{"formula": "ordered Sn0.25Ge0.75O2", "sg": "C2/m, #12", "case": "+1% biaxial strain in the (001) plane", "xc": "rigid-ion Morse (force field)", "volume [Å3/atom]": 10.1}
{"formula": "RbK5I6", "sg": "C2/m, #12", "xc": "WC", "calculated min. direct gap [eV]": 3.897}
{"formula": "inverse perovskite Ca3SnO", "case": "+1.5% uniaxial strain along [001]", "xc": "PBE", "elastic strain energy [meV atom⁻¹]": 1.258, "axial stress under uniaxial loading (tensile positive) [GPa]": 1.311}
{"formula": "LaFeNi4", "sg": "P-6m2", "case": "+1.5% biaxial strain in the (0001) plane", "xc": "PBEsol", "volume [Å3/atom]": 14.2}
{"formula": "rutile tin dioxide", "xc": "PBE", "wavenumber of the lowest-lying optical phonon at the Brillouin zone centre (negative if imaginary) [cm⁻¹]": 109.8}
{"formula": "ordered PbSe0.5Te0.5", "sg": "R-3m, #166", "case": "-1% biaxial strain in the (0001) plane", "xc": "GFN1-xTB (tight binding)", "elastic strain energy [meV atom⁻¹]": 1.421, "direction-averaged in-plane stress σ_ip (positive for tension) [GPa]": -0.821}
{"formula": "tellurium dibromide (TeBr2)", "sg": "P42/mnm, #136", "xc": "PBEsol+D3(BJ)", "calculated band gap [eV]": 0.67}
{"formula": "MgHg2BeS4", "sg": "P3m1, #156", "xc": "MACE-MPA-0+D3(BJ) (machine-learned potential)", "elastic tensor component C44 [GPa]": 12.10, "ν_H": 0.387, "isotropic aggregate V_P [km s⁻¹]": 3.894, "S-wave velocity of the polycrystalline material [km s⁻¹]": 1.671, "Debye temperature from elastic wave velocities [K]": 200.8}
{"formula": "Na4TeO5", "sg": "P-1", "case": "at 16 GPa", "xc": "PBE", "first-shell O bond distance (max.) [angstrom]": 2.070, "relative change in volume ΔV/V_0 [%]": -16.50}
{"formula": "Mn6InGaC2", "sg": "P4/mmm, #123", "xc": "r2SCAN", "total magnetic moment per atom [μ_B/atom]": 1.75}
{"formula": "ordered Sn0.5Ge0.5Se", "sg": "R-3m, #166", "case": "+1% biaxial strain in the (0001) plane", "xc": "PBE", "elastic strain energy [meV atom⁻¹]": 1.384, "direction-averaged in-plane stress σ_ip (positive for tension) [GPa]": 0.862}
{"formula": "zincblende germanium carbide", "sg": "F-43m, #216", "case": "+3.6% uniaxial strain along [111], other dimensions held", "xc": "PET-OMAD-S (machine-learned potential)", "remark": "without LO-TO splitting", "highest phonon wavenumber at q = 0 (without LO–TO splitting) [cm⁻¹]": 643}
{"formula": "ordered Sn0.125Si0.375Ge0.5", "sg": "Amm2, #38", "xc": "PBE", "a [angstrom]": 4.061, "b [angstrom]": 8.139, "c-axis length [angstrom]": 11.51, "density [g/cm3]": 4.308, "mean nearest-neighbor separation [angstrom]": 2.451, "smallest first-neighbour distance of germanium [angstrom]": 2.401}
{"formula": "LuCdGe", "sg": "P63mc", "xc": "PET-MAD-S 1.6 (machine-learned potential)", "volume [Å3/atom]": 20.6}
{"formula": "cesium bismuthide (Cs3Bi)", "sg": "Fm-3m, #225", "xc": "LDA", "electron band mass [m₀]": 0.13}
{"formula": "Ga2Al2GeO8", "sg": "C2/m, #12", "case": "+1.2% uniaxial strain along [001]", "xc": "PBE", "orientationally averaged effective hole mass (harmonic average) [m₀]": 3.443, "elastic strain energy [meV atom⁻¹]": 0.988, "axial stress under uniaxial loading (tensile positive) [GPa]": 2.600}
{"formula": "SnSSe", "sg": "I212121", "xc": "PBE", "density [g/cm3]": 3.887, "mean nearest-neighbor separation [angstrom]": 2.484, "a [angstrom]": 6.091, "b [angstrom]": 6.341, "c-axis length [angstrom]": 10.17, "average distance from the Sn site to its 4 nearest neighbors [angstrom]": 2.505}
{"formula": "Ga3Al3NSb5", "sg": "P3m1", "xc": "PBE", "formation energy per atom [eV atom⁻¹]": -0.03}
{"formula": "ScNiSb", "sg": "F-43m, #216", "case": "on the lattice of LuNiSb", "xc": "PBEsol", "total magnetic moment per atom [μ_B/atom]": 0.00}
{"formula": "HfWO4", "sg": "Cmmm", "xc": "SevenNet-l3i5 (machine-learned potential)", "remark": "doubtful: it relaxed to a cell whose proportions differ from the given one's by over 8%", "volume [Å3/atom]": 12.5}
{"formula": "In2GaTe3", "case": "free-standing 2D crystal", "xc": "rSCAN", "calculated min. direct gap [eV]": 1.913}
{"formula": "ordered W0.5Mo0.5N", "sg": "Pmm2, #25", "case": "+1% biaxial strain in the (001) plane", "xc": "PET-OMAD-S (machine-learned potential)", "wavenumber of the lowest-lying optical phonon at the Brillouin zone centre (negative if imaginary) [cm⁻¹]": 128.0}
{"formula": "ordered Hf0.25Zr0.75O2", "sg": "Pmm2, #25", "case": "+2.4% biaxial strain in the (100) plane, other dimensions held", "xc": "r2SCAN", "electron band mass [m₀]": 0.90}
{"formula": "In6SbBi", "sg": "P-6m2, #187", "xc": "PBE", "formation energy per atom [eV atom⁻¹]": 0.10}
{"formula": "ordered Mg0.5Zn0.5O", "sg": "Pmn21, #31", "xc": "GW (G₀W₀@PBE)", "calculated min. direct gap [eV]": 3.493, "experiment": "Mg0.5Zn0.5O (alloy, P63mc): band gap 4.5 eV (film)"}
{"formula": "Ba2ZrTiO6", "sg": "Pmm2, #25", "case": "+0.75% shear strain between [001] and [100]", "xc": "rigid-ion Morse (force field)", "remark": "doubtful", "elastic strain energy [meV atom⁻¹]": 0.239, "shear stress τ [GPa]": 0.735}
{"formula": "orthorhombic iron selenide", "sg": "Cmme, #67", "case": "+1.5% biaxial strain in the (001) plane", "xc": "r2SCAN+rVV10", "maximum local spin moment [μB]": 2.937}
{"formula": "CrFePtPd", "sg": "Pmm2, #25", "xc": "SevenNet-0 (machine-learned potential)", "volume [Å3/atom]": 13.7}
{"formula": "IrCo5", "sg": "Cmmm, #65", "case": "-1% uniaxial strain along [100]", "xc": "PBEsol", "total magnetic moment per atom [μ_B/atom]": 1.32}
{"formula": "GeSi6", "sg": "R3m, #160", "case": "+1% biaxial strain in the (0001) plane", "xc": "LDA", "orientationally averaged effective hole mass (harmonic average) [m₀]": 0.206, "elastic strain energy [meV atom⁻¹]": 2.700, "direction-averaged in-plane stress σ_ip (positive for tension) [GPa]": 2.102}
{"formula": "WTiMo2Te8", "sg": "Pm, #6", "case": "+3% biaxial strain in the (010) plane", "xc": "PBE+D3(BJ)", "a [angstrom]": 6.606, "b [angstrom]": 3.396, "c-axis length [angstrom]": 13.50, "density [g/cm3]": 7.939, "mean nearest-neighbor separation [angstrom]": 2.739, "smallest first-neighbour distance of titanium [angstrom]": 2.724}
{"formula": "SnMoSe4", "case": "free-standing 2D crystal, +2.4% uniaxial strain in its plane, at right angles to a shortest lattice vector, other dimensions held", "xc": "RPBE", "calculated band gap [eV]": 0.00}